At the HSE06 level, rubidium lutetium sulfide (RbLuS<sub>2</sub>) in P6<sub>3</sub>/mmc (in the unit cell of RbScS<sub>2</sub>) shows a calculated bandgap of 3.06 eV. Experimentally, RbLuS2 (R-3m) has a band gap of 4.0 eV (doped, band edge in photoluminescence excitation).
According to HSE06, SnIn<sub>2</sub>BeAs<sub>2</sub>P<sub>2</sub> in C2 (at 2 gigapascals) has a calculated bandgap of 1.39 eV.
At the HSE06 level, the Ti-Ag-Zn-In compound TiAgZnIn in P4mm shows a calculated bandgap of 0.00 eV.
At the HSE06 level, the Nb-V-Rh-Sn compound NbVRh<sub>4</sub>Sn<sub>2</sub> in Cmmm (remark: not the ground state) shows a calculated bandgap of 0.00 eV.
At the HSE06 level, Ga<sub>4</sub>BAs<sub>5</sub> in R3m (under uniaxial strain of +1% in the [11-20] direction, other dimensions fixed) shows a calculated bandgap of 0.57 eV.
At the DD-RSH-CAM+SOC level, Mg<sub>5</sub>S<sub>2</sub>SeTe<sub>2</sub> in Cm shows a calculated bandgap of 3.43 eV.
At the mBJ level, magnesium vanadium oxide (MgVO<sub>2</sub>) in C2/m (uniaxial [100] strain of +2%) shows a calculated bandgap of 2.39 eV.
According to HSE06, GaTa<sub>4</sub>GeC<sub>2</sub> in P-6m2 has a calculated bandgap of 0.00 eV.